{"compound": "BLiNi", "space_group": "#70", "method": "DFT-PBE", "formation enthalpy [eV atom⁻¹]": -0.23}
{"compound": "BeSiO3", "space_group": "Pbcm", "method": "r2SCAN0", "formation enthalpy [eV atom⁻¹]": -3.06}
{"compound": "zircon-type CrO₄Tm", "method": "r2SCAN+U", "formation enthalpy [eV atom⁻¹]": -2.83}
{"compound": "Li₂Mo₂O₁₀U", "space_group": "#2", "method": "DFT-r2SCAN", "formation enthalpy [eV atom⁻¹]": -2.52, "measured": "formation enthalpy = -3456 kJ/mol (powder, 298 K, HF solution calorimetry)"}
{"compound": "crednerite CuMnO₂", "method": "DFT-r2SCAN", "formation enthalpy [eV atom⁻¹]": -1.52}
{"compound": "AgBaMnO₈V₂", "space_group": "#8", "method": "r2SCAN+U", "formation enthalpy [eV atom⁻¹]": -2.29}
{"compound": "zirconium(IV) nitride", "space_group": "#12", "method": "DFT-PBE", "formation enthalpy [eV atom⁻¹]": -1.53}
{"compound": "BrI₂Pd", "space_group": "#12", "method": "r2SCAN+rVV10", "formation enthalpy [eV atom⁻¹]": -0.25}
{"compound": "Rb2(OH)2·H2O", "space_group": "Amm2", "method": "r2SCAN+rVV10", "formation enthalpy [eV atom⁻¹]": -1.34}
{"compound": "Br₅PdTl₃", "space_group": "#71", "method": "r2SCAN+rVV10", "formation enthalpy [eV atom⁻¹]": -0.72}
{"compound": "VO", "space_group": "Cmcm", "method": "r2SCAN+U+rVV10", "formation enthalpy [eV atom⁻¹]": -2.13, "measured": "VO (face-centred cubic, Fm-3m): formation enthalpy = -431.8 kJ/mol (298 K)"}
{"compound": "Lu3Ni3Pb4", "space_group": "I-43d", "method": "DFT-r2SCAN", "formation enthalpy [eV atom⁻¹]": -0.31}
{"compound": "F₄K₂Pt", "space_group": "#139", "system": "without spin polarization", "method": "DFT-r2SCAN", "formation enthalpy [eV atom⁻¹]": -2.32}
{"compound": "Li3NiFe3O8", "space_group": "R-3m", "method": "r2SCAN+U", "formation enthalpy [eV atom⁻¹]": -1.69}
{"compound": "O₅SiYb₃", "space_group": "#140", "method": "DFT-r2SCAN", "formation enthalpy [eV atom⁻¹]": -3.12}
{"compound": "AlCrO₃", "space_group": "#12", "method": "r2SCAN+U", "formation enthalpy [eV atom⁻¹]": -2.86}